DFT (PBEsol) predicts that MoSiGe (P3₂12) has a mean atomic volume of 14 Å³/atom.

r²SCAN+SOC gives the titanium palladium silicide TiPdSi (P6̄2m) a mean atomic volume of 15 Å³/atom.

DFT (PBEsol) gives the lithium uranium nitride LiUN₂ (I4₁/amd) a mean atomic volume of 13 Å³/atom. When LiUN2 (I41/amd) is measured, the volume is 13.31 Å³/atom (diffraction).

PET-OMAD-S+D3(BJ) (machine-learned potential) predicts that the hafnium selenide HfSe₂ (R3̄m) has a mean atomic volume of 23 Å³/atom.

r2SCAN meta-GGA predicts that RhCo (I41/amd) (remark: doubtful) has a mean atomic volume of 13 Å³/atom.

r²SCAN+D3(BJ)-ATM gives the cadmium zinc telluride Cd₃Zn₂Te₅ (Cm) a mean atomic volume of 32 Å³/atom.

DFT (PBEsol) gives Heusler HfPd2Sn (Fm-3m) a mean atomic volume of 17 Å³/atom.

DFT (PBEsol) gives Sc₂SbSe (P6̄m2) a mean atomic volume of 23 Å³/atom.